DFT results

## Hf₄Ti₃N₇ in #166, +3% [0001] uniaxial strain
r²SCAN results
average Poisson strain: -0.819 %

## Cu₂GaAlTe₄ in #82
PET-MAD-S 1.6 (machine-learned potential) results
remark: without LO-TO splitting
top zone-centre optical mode: 296 cm^-1

## In₂GaSb₃ in #44, +3.6% [100] uniaxial strain
HSE results
calculated direct gap Eg,dir: 0.337 eV

## In₅P₂AsBi₂ in #8
PET-OMAD-S (machine-learned potential) results
volume per atom: 30 Å3/atom

## Cd₃MgSe₃Te in #156
GGA-PBEsol results
calculated direct gap Eg,dir: 0.600 eV

## ZrTi₉Ge₆ in #38, under 3 GPa
r²SCAN results
unit-cell parameter a: 5.188 Å
unit cell dimension b: 13.27 Å
cell parameter along the c axis: 7.468 Å
density ρ: 6.189 g/cm^3
mean nearest-neighbour (NN) spacing: 2.582 Å
minimum distance from Ge to its nearest neighbors: 2.557 Å

## Sc₂GaN₃ in #71, +1.2% [100] uniaxial strain
GGA-PBEsol results
remark: without LO-TO splitting
top zone-centre optical mode: 583 cm^-1

## MnPtCuNi₅ in #47
r²SCAN results
mean density of states in a window of roughly ±0.2 eV centred on EF: 0.829 states/eV per atom
electron spin polarization in an energy window around EF: -60.54 %
maximum site-projected spin moment: 3.687 μ_B

## Ba2ScTaO6 in Pmm2, -2% biaxial strain in the (010) plane
LAK results
remark: doubtful
average electron effective mass: 0.47 m_0

## Rb₂MnC₂O₆ in #43
PBE+U results
volume per atom: 18 Å3/atom

## InGaAlAs₃ in #156
GGA-PBE results
volume per atom: 26 Å3/atom

## WMo₂C₃ in #187, under 9 GPa
GGA-PBEsol results
ΔV/V: -2.217 %

## LiCl in #186
PBEsol+U results
volume per atom: 20 Å3/atom
experiment: LiCl (Fm-3m): volume = 17.00 Å³/atom (diffraction)

## Pb₃SSe₂ in #71
GGA-PBE results
E_f: -0.6 eV atom⁻¹

## CsCl-type CsAu in Pm-3m, +1% uniaxial strain along [110]
GGA-PBE results
calculated energy band gap: 1.1 eV
experiment: unstrained CsAu (CsCl type, Pm-3m): optical gap = 2.6 eV (298 K)

## beta-SnS in Cmcm, -0.8% uniaxial strain along [001]
rev-vdW-DF2 results
strain energy per atom: 0.340 meV/atom
uniaxial stress σ (positive in tension): -0.522 GPa

## Sn₅ZnO₆ in #6
LDA results
calculated direct gap Eg,dir: 1.638 eV

## SiC in Amm2
GGA-PBE results
calculated direct gap Eg,dir: 0.338 eV
experiment: SiC (cubic, F-43m): smallest direct gap = 6.0 eV (300 K)

## fcc Co
r²SCAN results
mean density of states in a window of roughly ±0.2 eV centred on EF: 0.667 states/eV per atom
average Fermi velocity: 5.389 10⁵ m/s
electron spin polarization in an energy window around EF: -61.18 %
maximum site-projected spin moment: 1.957 μ_B
experiment: Co (cubic close-packed (fcc), nanocrystalline, Fm-3m): ordered moment = 1.8 μB (film, 21.6 nm, for Co, 300 K, SQUID magnetometry)

## SrSnO₃ in #74
GGA-PBEsol results
volume per atom: 13 Å3/atom
experiment: SrSnO3 (Pnma): volume = 13.13 Å³/atom (diffraction)

## SrCaTi₂O₆ in #123, with the lattice vectors of BaCaTi₂O₆
r²SCAN results
calculated energy band gap: 2.2 eV

## LaBiAl₂O₆ in #125
GGA-PBEsol results
mh* (harmonic average over directions): 1.017 m_0

## Li₂TaNbO₆ in #148
SevenNet-0 (machine-learned potential) results
E_f: -2.6 eV atom⁻¹

## honeycomb Na₂IrO₃
HSEsol results
maximum site-projected spin moment: 0.459 μ_B
experiment: ordered moment = 0.22 μB (single crystal, for Ir, single-crystal neutron diffraction)

## YF₃ in #164
PET-OMat-S+D3(BJ) (machine-learned potential) results
volume per atom: 15 Å3/atom
experiment: YF3 (Pnma): volume = 11.96 Å³/atom (diffraction)

## CoNi3Al4 in P4/mmm, at 6 GPa
GGA-PBEsol results
mean density of states in a window of roughly ±0.2 eV centred on EF: 0.457 states/eV per atom

## La₂OSe₂, sheet
r²SCAN results
CBM depth below vacuum: 4.3 eV

## W₂Mo₂SeTe₇ in #156, -3% biaxial strain in (0001), no Poisson relaxation
rev-vdW-DF2 results
average electron effective mass: 0.44 m_0

## GeSSe in P3m1, -0.5% uniaxial strain along [1-100]
r²SCAN+rVV10 results
volume per atom: 21 Å3/atom

## Pb2GaNbO6 in P4/mmm
MACE-MPA-0 (machine-learned potential) results
B0: 160 GPa

## La2NiAlO6 in P4/mmm
GGA-PBE results
mean density of states in a window of roughly ±0.2 eV centred on EF: 0.100 states/eV per atom
electron spin polarization in an energy window around EF: 0.91 %
maximum site-projected spin moment: 0.178 μ_B

## InVC₂ in #160, +4.5% biaxial strain in (112̄0), no Poisson relaxation
GGA-PBEsol results
strain energy per atom: 50.62 meV/atom
average in-plane stress (σxx + σyy)/2 (tensile > 0): 12.36 GPa